Crystal & Space group & Method & Remark & Volume [Å³/atom] & lab value \\
\hline
CuFeSe$_2$ (copper iron selenide) & No. 111 & revPBE+D3 & D3 may have made this false & 19.1 & CuFeSe2 (P-42c): volume = 21.12 Å³/atom (diffraction) \\